Computed values

Crystal	Space group	System	Theory	Result	experiment
Cu5Ni4	I4/mmm	-	mTASK	DOS within ~0.2 eV of E_F 0.707 states/eV per atom; spin polarization around the Fermi energy -63.16 %; largest atomic spin magnetic moment 0.660 Bohr magnetons	-
RuCo2Ni	Cm	+1.5% shear strain between [100] and [010]	rSCAN	DOS within ~0.2 eV of E_F 1.045 states/eV per atom; Fermi velocity averaged over the Fermi surface 2.815 10⁵ m/s; spin polarization around the Fermi energy -35.08 %; largest atomic spin magnetic moment 1.918 Bohr magnetons	-
Ni2IrCoSi4	Pmm2	-	PBEsol	DOS within ~0.2 eV of E_F 0.331 states/eV per atom; spin polarization around the Fermi energy -15.27 %; largest atomic spin magnetic moment 0.237 Bohr magnetons	-
VSiP	P4/nmm	-	HSE12s	DOS within ~0.2 eV of E_F 0.103 states/eV per atom	-
L12-ordered PtFe3	-	120° magnetically ordered state	WC	DOS within ~0.2 eV of E_F 2.296 states/eV per atom; Fermi velocity averaged over the Fermi surface 1.181 10⁵ m/s; largest atomic spin magnetic moment 2.202 Bohr magnetons; energy relative to the FM-initialized state 169.5 meV per Fe atom	PtFe3 (Pm-3m): ordered moment = 2.7 μB (for Fe)
InCu2Co3	C2/m	-	SOGGA11	DOS within ~0.2 eV of E_F 1.464 states/eV per atom; spin polarization around the Fermi energy -76.85 %; largest atomic spin magnetic moment 1.449 Bohr magnetons	-
GaMn3Hf2	R-3m	pressurized to 20 GPa	PBEsol	DOS within ~0.2 eV of E_F 0.878 states/eV per atom	-
CrMnBa2O6	Fm-3m	pressurized to 10 GPa	PBEsol	DOS within ~0.2 eV of E_F 0.764 states/eV per atom; spin polarization around the Fermi energy 73.40 %; largest atomic spin magnetic moment 2.522 Bohr magnetons	-
WVCN	P3m1	-1.6% [1-100] uniaxial strain	LDA	DOS within ~0.2 eV of E_F 0.552 states/eV per atom	-
Re4W2Ta	I4mm	-	r2SCAN+rVV10	DOS within ~0.2 eV of E_F 0.715 states/eV per atom	-
MoN	P63/mmc	+3% shear strain between [0001] and [11-20]	HSE06	DOS within ~0.2 eV of E_F 0.277 states/eV per atom; total energy per atom referenced to zero strain 7.495 meV atom⁻¹; shear stress 8.066 GPa	-
ScPt5As	P4/mmm	-	rMS-RPBEl	DOS within ~0.2 eV of E_F 0.230 states/eV per atom	-
Ag2B	P63/mmc	-	PBEsol	DOS within ~0.2 eV of E_F 0.350 states/eV per atom; G_H 38.20 GPa; E_VRH 104.2 GPa; elastic stiffness constant C11 154.9 GPa; elastic stiffness constant C12 97.75 GPa; elastic stiffness constant C13 119.2 GPa	-
Ga2ZnY	P4/nmm	-	PBEsol	DOS within ~0.2 eV of E_F 0.490 states/eV per atom	-
IrAgCo4	P4/mmm	-	SCAN	DOS within ~0.2 eV of E_F 0.862 states/eV per atom; spin polarization around the Fermi energy -39.81 %; largest atomic spin magnetic moment 1.956 Bohr magnetons	-
B11 AuTi	P4/nmm	+2% equibiaxial strain in (001), other strain components zero	r²SCAN	DOS within ~0.2 eV of E_F 0.532 states/eV per atom; Fermi velocity averaged over the Fermi surface 3.992 10⁵ m/s; total energy per atom referenced to zero strain 12.41 meV atom⁻¹; mean in-plane stress σ_∥ (positive = tensile) 5.988 GPa	-